* AlB2-type MgB2 (P6/mmm): PET-OMAD-S (machine-learned potential) formation energy -0.14 eV per atom [observed: formation enthalpy -51.5 kJ/mol (calorimetry)]
* NaCl-type magnesium telluride: PBE+D3 formation energy -0.85 eV per atom [observed: MgTe (wurtzite (B4), P63mc): formation enthalpy -208 kJ/mol, or -1.08 eV/atom (298 K)]
* TiAlCu2 (P4mm): DFT (LDA) formation energy -0.21 eV per atom
* TaZr2C2N (P3m1): DFT (LDA) formation energy -1.20 eV per atom